First-principles data

## Ag2Ca3Ge2 (Pbcm)
r2SCAN meta-GGA results
mean atomic volume: 23.5 Å³/atom

## LiO10Pa4 (I4/m)
r2SCAN meta-GGA results
mean atomic volume: 12.9 Å³/atom

## C3Cr4Ge3Ta2 (C2/c)
r2SCAN meta-GGA results
mean atomic volume: 12.3 Å³/atom

## Cr3GaSe6 (P3m1)
r2SCAN meta-GGA results
mean atomic volume: 21.8 Å³/atom

## BaF2O5TeW (P21/c)
r2SCAN meta-GGA results
mean atomic volume: 15.3 Å³/atom
experimental value: volume 15.17 Å³/atom (293 K, diffraction)

## KTl2ReF8 (P2/m)
r2SCAN meta-GGA results
mean atomic volume: 20.6 Å³/atom

## Mg2NbIr (F-43m)
r2SCAN meta-GGA results
mean atomic volume: 16.4 Å³/atom

## Br6CuMn2 (Ibam)
r²SCAN+U+rVV10 results
mean atomic volume: 29.8 Å³/atom

## potassium selenate tellurate (C2/c)
r2SCAN meta-GGA results
mean atomic volume: 12.3 Å³/atom
experimental value: volume 12.38 Å³/atom (293 K, diffraction)

## CoGa3Zr3 (C2/m)
r2SCAN meta-GGA results
mean atomic volume: 17.9 Å³/atom

## Cd2Cl5Cs (Cmcm)
r²SCAN+rVV10 results
mean atomic volume: 27.5 Å³/atom

## FeP2O7 (P21/c)
r²SCAN+U results
mean atomic volume: 13.9 Å³/atom

## Hf4N3P (P63/mmc)
r2SCAN meta-GGA results
mean atomic volume: 13.0 Å³/atom

## Zr2Fe3Ni (P63/mmc)
r2SCAN meta-GGA results
mean atomic volume: 14.6 Å³/atom

## BaISbZn (R-3m)
r²SCAN+rVV10 results
mean atomic volume: 35.9 Å³/atom

## CoEu2O2S2Zn (P3m1)
r2SCAN meta-GGA results
mean atomic volume: 17.8 Å³/atom